DFT results

[HSE06@PBE] alpha-cristobalite SiO2, neutral Si vacancy, 24-atom cell: computed width of the largest electronic gap close to EF = 3.521 eV, computed E_gap (HOMO-LUMO) = 2.486 eV, M_tot per cell = 4 μB, largest atomic spin magnetic moment = 0.571 μB [measured: undoped SiO2 (phase not stated): band gap = 9.0 eV (indirect)]
[LAK] Sc5GaN6 (space group P4/mmm), Ca-on-Sc substitution (site 2 of 3), 1 in 20 (remark: doubtful: the cell isn't fully relaxed): computed width of the largest electronic gap close to EF = 0.791 eV, computed E_gap (HOMO-LUMO) = 0.000 eV
[GFN1-xTB (tight binding)] ordered Sn0.2Si0.8C (space group R3m), P-on-C substitution (site 5 of 5), 1 in 15: computed width of the largest electronic gap close to EF = 1.480 eV, computed E_gap (HOMO-LUMO) = 0.000 eV
[HSE06+D3(BJ)] Cs2SiF6 (space group Fm-3m), neutral Cs vacancy, 36-atom cell: computed width of the largest electronic gap close to EF = 9.258 eV, computed E_gap (HOMO-LUMO) = 0.000 eV, M_tot per cell = 1 μB, largest atomic spin magnetic moment = 0.050 μB
[DFT (PBE)] Ga2NP (space group P3m1), neutral Ga-on-P antisite defect (site 3 of 3), 36-atom cell: computed width of the largest electronic gap close to EF = 0.204 eV, computed E_gap (HOMO-LUMO) = 0.000 eV
[DFT (PBE)] ordered Cd0.4Zn0.6S (space group Cm), neutral S vacancy (site 5 of 5), 30-atom cell: computed width of the largest electronic gap close to EF = 1.325 eV, computed E_gap (HOMO-LUMO) = 1.325 eV
[HSE06@PBE] ordered Ge0.5Si0.5O2 (space group P2_1), neutral Si vacancy, 24-atom cell (remark: doubtful): computed width of the largest electronic gap close to EF = 2.445 eV
[DFT (PBEsol)] WO3 (space group P4/nmm), neutral O vacancy (next to 2 W), under -1% of biaxial strain in the (001) plane, 32-atom cell: computed width of the largest electronic gap close to EF = 1.113 eV, computed E_gap (HOMO-LUMO) = 0.000 eV [measured: undoped WO3 (P21/c): band gap = 2.7 eV (indirect)]
[HSE06 hybrid DFT] ordered In0.75Ga0.25P (space group P1), neutral In vacancy (site 2 of 3), 32-atom cell: computed width of the largest electronic gap close to EF = 1.264 eV, computed E_gap (HOMO-LUMO) = 0.000 eV [measured: In0.75Ga0.25P (P63mc): band gap = 1.6 eV (nanostructure, 10 K, photoluminescence assigned to band-to-band emission)]
[PBEsol0] In7P2As5 (space group R3m): computed width of the largest electronic gap close to EF = 1.012 eV, computed E_gap (HOMO-LUMO) = 1.012 eV
[PBE0] ordered In0.8Al0.2As (space group Cm): computed width of the largest electronic gap close to EF = 1.153 eV, computed E_gap (HOMO-LUMO) = 1.153 eV
[DFT (PBEsol)] Sn2GeSiO8 (space group P2), In-on-Ge substitution, 1 in 4: computed width of the largest electronic gap close to EF = 1.894 eV, computed E_gap (HOMO-LUMO) = 0.000 eV
[r²SCAN+rVV10] zinc-blende ZnS (space group F-43m): computed width of the largest electronic gap close to EF = 2.510 eV, computed E_gap (HOMO-LUMO) = 2.510 eV [measured: band gap = 3.68 eV (zinc blende, direct, bulk)]
[TPSS] GeSb2Se4 (space group R3m), neutral Se vacancy (site 2 of 4), 28-atom cell: computed width of the largest electronic gap close to EF = 0.353 eV, computed E_gap (HOMO-LUMO) = 0.353 eV
[PBE0] Pd3P2S8 (space group P-3m1), As-on-P substitution, 1 in 4: computed width of the largest electronic gap close to EF = 2.954 eV, computed E_gap (HOMO-LUMO) = 2.954 eV [measured: undoped Pd3P2S8 (P-3m1): band gap = 2.12 eV]
[PBEsol+D3] ZnSnO3 (space group R32): computed width of the largest electronic gap close to EF = 1.191 eV, computed E_gap (HOMO-LUMO) = 1.191 eV [measured: ZnSnO3 (R-3): band gap = 3.7 eV (powder, optical absorption)]